GaAl3InCuO8 (R3m, #160), (0001) in-plane biaxial strain of -1%; PBEsol (remark: without LO-TO splitting); highest optical phonon frequency at Γ: 763 cm-1
LaHgHfSb3 (P21/m); MACE-MPA-0 (machine-learned potential) (remark: without LO-TO splitting); highest optical phonon frequency at Γ: 136 cm-1
Cu2ScLuO2S2 (P4mm, #99); PBEsol (remark: without LO-TO splitting); highest optical phonon frequency at Γ: 574 cm-1
TiLi2K2Se4 (C222, #21), applied [100]–[001] shear of +1.5%; PBEsol (remark: without LO-TO splitting); highest optical phonon frequency at Γ: 448 cm-1
BAl2N3 (Cc, #9), under biaxial strain of +2% in the (100) plane, other dimensions fixed; PBEsol (remark: without LO-TO splitting); highest optical phonon frequency at Γ: 824 cm-1
TiBa2GeO6 (Fm-3m, #225); PET-OMat-S (machine-learned potential) (remark: without LO-TO splitting); highest optical phonon frequency at Γ: 668 cm-1
Pt3Pd (I4/mmm, #139); MACE-MPA-0 (machine-learned potential) (remark: without LO-TO splitting); highest optical phonon frequency at Γ: 190 cm-1
Ru3V2 (I4/mmm, #139); HSE06 (remark: without LO-TO splitting); highest optical phonon frequency at Γ: 368 cm-1
PNO (I212121), +2% biaxial strain in the (010) plane, other dimensions held; PET-MAD-S 1.6 (machine-learned potential) (remark: without LO-TO splitting); highest optical phonon frequency at Γ: 1262 cm-1
ordered Ba0.5Ca0.5WO4 (I-4m2, #119); PET-OMAD-S (machine-learned potential) (remark: without LO-TO splitting); highest optical phonon frequency at Γ: 963 cm-1
ordered Al2Se1.5S1.5 (Cm, #8), +1% [001] uniaxial strain, lateral dimensions fixed; rVV10 (remark: without LO-TO splitting); highest optical phonon frequency at Γ: 479 cm-1
GeBi2Te4 (R-3m), -1.5% uniaxial strain along [0001]; GFN1-xTB (tight binding) (remark: without LO-TO splitting); highest optical phonon frequency at Γ: 179 cm-1; vs experimental value: unstrained GeBi2Te4 (R-3m): highest zone-centre phonon 152 cm⁻¹ (single crystal, 300 K, Raman scattering)
SnCa2SrO (P4/mmm, #123); MACE-MPA-0 (machine-learned potential) (remark: without LO-TO splitting); highest optical phonon frequency at Γ: 281 cm-1
Zn2AuMgSe4 (I-42m, #121); PET-OMAD-S (machine-learned potential) (remark: without LO-TO splitting); highest optical phonon frequency at Γ: 289 cm-1
RuAg2Br6 (Fm-3m, #225); SevenNet-l3i5 (machine-learned potential) (remark: not the ground state; without LO-TO splitting); highest optical phonon frequency at Γ: 253 cm-1
BaRaSe2 (R-3m, #166); PBEsol (remark: without LO-TO splitting); highest optical phonon frequency at Γ: 132 cm-1
O1-NiO2 (P-3m1), +3% shear strain between [11-20] and [0001]; MACE-MPA-0+D3(BJ) (machine-learned potential) (remark: doubtful: it relaxed to a cell whose proportions differ from the given one's by over 8%; without LO-TO splitting); highest optical phonon frequency at Γ: 607 cm-1
Sc2CuAgSe4 (I-42m, #121), uniaxial strain ε = -0.75% along [001]; PBEsol (remark: without LO-TO splitting); highest optical phonon frequency at Γ: 272 cm-1
ThLi2Rb2O4 (C2/m, #12); PBEsol (remark: without LO-TO splitting); highest optical phonon frequency at Γ: 559 cm-1
YSi2TaS8 (I-4m2); MACE-MPA-0 (machine-learned potential) (remark: without LO-TO splitting); highest optical phonon frequency at Γ: 531 cm-1
TaHf2YO8 (I-4m2, #119); r²SCAN (remark: doubtful: two programs disagree under PBEsol; without LO-TO splitting); highest optical phonon frequency at Γ: 903 cm-1
In2Ga2AsP3 (R3m), at 0.5 GPa; SevenNet-0 (machine-learned potential) (remark: without LO-TO splitting); highest optical phonon frequency at Γ: 409 cm-1
Ga2AlPBi2 (I-4m2, #119); PBEsol (remark: without LO-TO splitting); highest optical phonon frequency at Γ: 323 cm-1
MgYPtGe2 (I-4m2); WC (remark: without LO-TO splitting); highest optical phonon frequency at Γ: 313 cm-1